Compound & Space group & Case & Theory & Remark & Result & experiment \\
\hline
C2ZnN2Se2 & C2/m, no. 12 & external pressure of 0.5 GPa & r²SCAN+rVV10 & - & mean atomic volume 18.0 Å3/atom & - \\
Sn3Ge2Si7 & Cm, no. 8 & +2.4% [001] uniaxial strain & MS-B86bl & - & D(E) averaged from about 0.4 eV below to about 0.4 eV above E_F 0.105 states/eV per atom & - \\
La4ZnCdAs8 & I-42m, no. 121 & +1.5% uniaxial deformation along [100], cell otherwise fixed & r²SCAN & - & D(E) averaged from about 0.4 eV below to about 0.4 eV above E_F 0.245 states/eV per atom; total energy per atom referenced to zero strain 2.406 meV per atom; σ (uniaxial, tension positive) 2.101 GPa & - \\
C10H12N2 & Cc & at 2 GPa & SCAN+rVV10 & doubtful: the cell isn't fully relaxed & mean atomic volume 7.7 Å3/atom & C10H12N2 (Cc) at ambient pressure: volume 8.86 Å³/atom (100 K, diffraction) \\
Hf4Ru3Zn & P4/mmm, no. 123 & - & SevenNet-l3i5 (machine-learned potential) & - & softest optical mode frequency at q = 0 (negative if unstable) 36.84 cm⁻¹ & - \\
MnCrF5 & C2/c, no. 15 & - & PBEsol & doubtful & reciprocal of the direction-averaged inverse hole effective mass 1.582 mₑ & - \\
La2Ni3MnGa4 & P-4m2, no. 115 & - & MS-B86bl & - & D(E) averaged from about 0.2 eV below to about 0.2 eV above E_F 0.775 states/eV per atom; spin polarization ratio near the Fermi energy 9.18 %; maximum site-projected spin moment 3.648 μB & - \\
Cr4N3 & I4/mmm, no. 139 & - & SevenNet-0 (machine-learned potential) & - & bulk modulus B 274 GPa & - \\
Ba4ZnAg2Al & Pmm2 & Pmm2 order with 0% unlike pairs & optPBE-vdW & - & D(E) averaged from about 0.4 eV below to about 0.4 eV above E_F 0.866 states/eV per atom & - \\
LiIrSn2O6 & R3, no. 146 & - & MACE-MPA-0 (machine-learned potential) & - & Hill shear modulus 55.71 GPa; VRH Young's modulus 142.1 GPa; c11 187.4 GPa; c12 73.93 GPa; c13 70.44 GPa; c33 149.3 GPa & - \\
RbKHgTe & F-43m, no. 216 & - & PBEsol & - & electron band mass 0.35 mₑ & - \\
NbSTe & Cm, no. 8 & - & rev-vdW-DF2 & doubtful: the average over energy may be far from the value at the Fermi level itself, and can even change the other way & D(E) averaged from about 0.4 eV below to about 0.4 eV above E_F 0.712 states/eV per atom & - \\
Sc2Ru3Co & R-3m, no. 166 & +2% uniaxial deformation along [0001], cell otherwise fixed & PBEsol & - & total energy per atom referenced to zero strain 5.406 meV per atom; σ (uniaxial, tension positive) 5.834 GPa & - \\
Zr4N3 & C2/m, no. 12 & - & HISS & - & D(E) averaged from about 0.2 eV below to about 0.2 eV above E_F 0.301 states/eV per atom & - \\
ScTi2AsO6 & R3 & - & r²SCAN & - & total magnetic moment per atom 0.20 μB per atom & - \\
Mg2SiGeO6 & P1, no. 1 & -1.5% [001] uniaxial strain & PBEsol & doubtful: it relaxed to a cell whose proportions differ from the given one's by over 8% & reciprocal of the direction-averaged inverse hole effective mass 1.439 mₑ; total energy per atom referenced to zero strain 0.652 meV per atom; σ (uniaxial, tension positive) -1.469 GPa & - \\
argyrodite Li6PO5Br & - & +1% isotropic strain within the (001) plane & r²SCAN & doubtful & reciprocal of the direction-averaged inverse hole effective mass 2.753 mₑ & - \\
Pb6Zn4Se2TeS7 & Pm, no. 6 & - & HSE06 & - & theoretical direct band gap 1.369 eV & - \\
TiCo2P2 & I4/mmm, no. 139 & - & r²SCAN & - & mean atomic volume 12.0 Å3/atom & - \\
FeRu4CoAl6 & Amm2, no. 38 & - & PBEsol & not the ground state & unit cell dimension a 5.889 Å; b-axis length 4.156 Å; unit cell dimension c 12.46 Å; mass per unit volume 7.412 g cm⁻³; average nearest-neighbor distance 2.517 Å & - \\
Ta2MoWSi2C6 & Cm, no. 8 & +2.4% biaxial strain parallel to (001), zero out-of-plane strain & vdW-DF3-opt2 & - & D(E) averaged from about 0.4 eV below to about 0.4 eV above E_F 0.448 states/eV per atom & - \\
Sc3MoN4 & P2/c & - & r²SCAN & - & ΔE_f -1.80 eV atom⁻¹ & - \\
W2Mo2CrN5 & P3m1, no. 156 & P3m1-type order, 4% pairs of dissimilar atoms & PBEsol & - & ΔE_f -0.45 eV atom⁻¹ & - \\
ScPtCoCu & Pmmm, no. 47 & - & PET-OMat-S (machine-learned potential) & - & softest optical mode frequency at q = 0 (negative if unstable) 126.6 cm⁻¹ & - \\